A sheet of tolbachite (CuCl2) in C2/m (4 layers) was studied in PBE0, where its highest spin moment of any atom equals 0.655 μB.

Within SCAN, NaFeO$_2$ in C2/m is found to have a highest spin moment of any atom of 4.074 μB. Experimentally, NaFeO2 (β, Pna21) has an ordered moment of 4.2 μB (for Fe, 290 K).

alpha-MoCl$_3$ was studied in r²SCAN+rVV10, where its highest spin moment of any atom equals 1.522 μB.

Neutral antisite S on the Sb sublattice (S$_{\mathrm{Sb}}$) (3-fold site) in Sb$_2$SSeI$_2$ in Pmn2$_1$ (supercell size: 24 atoms) was studied in PBE+D3, where its highest spin moment of any atom equals 0.306 μB.

N replacing S (N$_{\mathrm{S}}$) (next to 1 S) in FeMg$_3$S$_8$ in R$\bar{3}$ (12.5% N doping) was studied in PBE, where its highest spin moment of any atom equals 0.351 μB.

A neutral vacant Hf site (Va$_{\mathrm{Hf}}$) in Hf$_2$ZrTiO$_8$ in P$\bar{4}$2m (supercell size: 24 atoms) was studied in PBE (remark: doubtful), where its highest spin moment of any atom equals 0.492 μB.

Within PBE, KCrO$_2$ in C2/m is found to have a highest spin moment of any atom of 2.389 μB.

Within HSE06, a 2D sheet of CrPSe$_4$ in C2/m (1 monolayer) is found to have a highest spin moment of any atom of 3.147 μB.

thortveitite-type Mn$_2$P$_2$O$_7$ in C2/m was studied in PBE+U, where its highest spin moment of any atom equals 4.707 μB.

Within PBE, BaSrTiMnO$_6$ in Pmmm is found to have a highest spin moment of any atom of 2.696 μB.

A 2D sheet of MnP$_2$GeSe$_6$ in C2 (1 monolayer) was studied in LDA, where its highest spin moment of any atom equals 4.245 μB.

ilmenite-type MnGeO3 in R-3 was studied in WC, where its highest spin moment of any atom equals 4.405 μB. Measurements on it find an ordered moment of 4.6 μB (for Mn, at 4.2 K, by neutron diffraction, on a powder).

Ti replacing Lu (Ti$_{\mathrm{Lu}}$) in LuAlO$_3$ in R3m (1 out of 7) was studied in PBE, where its highest spin moment of any atom equals 0.827 μB.

Within HSE06, the (11$\bar{2}$0) surface of CuCrS$_2$ in R3m (5.2 Å thick film) is found to have a highest spin moment of any atom of 3.357 μB.

Within PBEsol, NaCrSe2 in R-3m is found to have a highest spin moment of any atom of 2.822 μB. Experimentally, it has an ordered moment of 2.36 μB (for Cr, powder neutron diffraction).

Within PBE, FeSc2S4 in Fd-3m is found to have a highest spin moment of any atom of 3.185 μB.

Within LDA+U, hexagonal Gd2O3 in P-3m1 is found to have a highest spin moment of any atom of 6.859 μB.

HfVO$_4$ in Pmn2$_1$ was studied in AM05, where its highest spin moment of any atom equals 0.784 μB.

Na$_4$IrO$_4$ in I4/m was studied in PBE, where its highest spin moment of any atom equals 1.628 μB.

The (11$\bar{2}$0) surface of AgCrS$_2$ in R3m (5.3 Å thick film) was studied in r²SCAN, where its highest spin moment of any atom equals 3.170 μB.

Within PBEsol, Ta replacing Ti (Ta$_{\mathrm{Ti}}$) in TiSi$_2$O$_6$ in C222 (1 out of 4) (remark: doubtful) is found to have a highest spin moment of any atom of 0.237 μB.

Within vdW-DF2, VAlO3 in R-3 is found to have a highest spin moment of any atom of 1.786 μB.

Within r²SCAN, monoclinic Li$_2$MnO$_3$ is found to have a highest spin moment of any atom of 2.482 μB. Measurements on it find an ordered moment of 2.29 μB (monoclinic layered honeycomb, single crystal, for Mn, 10 K, single-crystal neutron diffraction).

A neutral H interstitial defect (H$_{\mathrm{i}}$) in Ti$_2$NbVO$_8$ in P1 (supercell size: 36 atoms) was studied in r²SCAN, where its highest spin moment of any atom equals 1.392 μB.

Within r²SCAN, a neutral vacant Si site (Va$_{\mathrm{Si}}$) (site 3 of 4) in SnSi$_4$C$_5$ in Cm (supercell size: 30 atoms) is found to have a highest spin moment of any atom of 0.362 μB.

Within r²SCAN, MnZnS$_2$ in P3m1 (remark: not the ground state) is found to have a highest spin moment of any atom of 4.413 μB.

Within HSE06, neutral antisite P on the Al sublattice (P$_{\mathrm{Al}}$) (next to 1 As and 3 Sb) in Al$_6$As$_2$PSb$_3$ in P31m (supercell size: 36 atoms) is found to have a highest spin moment of any atom of 0.020 μB.

A neutral N vacancy (V_N) (site 1 of 6) in InGaAl4N6 in P3m1, No. 156 (36-atom host supercell) was studied in PBE, where its highest spin moment of any atom equals 0.089 μB.

Within r²SCAN, a neutral vacant Si site (Va$_{\mathrm{Si}}$) (site 1 of 3) in Ti$_2$Si$_3$C$_5$ in P3m1 (supercell size: 30 atoms) is found to have a highest spin moment of any atom of 0.337 μB.

Within SCAN, Ba$_2$MnMoO$_6$ in Fm$\bar{3}$m (remark: doubtful: the moment doesn't fit the electron count, so bands are partly filled on this k-mesh) is found to have a highest spin moment of any atom of 3.907 μB. As measured, it has an ordered moment of 4.04 μB (cubic rock-salt-ordered double perovskite, powder, for Mn, neutron diffraction).

N substituting for O in SiO2 in I41/amd (5% N) was studied in PBE (remark: doubtful), where its highest spin moment of any atom equals 0.285 μB.

Within r²SCAN+rVV10, NaCrS2 in R-3m (under -3% of biaxial strain in the (0001) plane) is found to have a highest spin moment of any atom of 2.990 μB. In the lab, unstrained NaCrS2 (O3-type layered, rhombohedral, R-3m) shows an ordered moment of 3 μB (for Cr, quoted experimental value).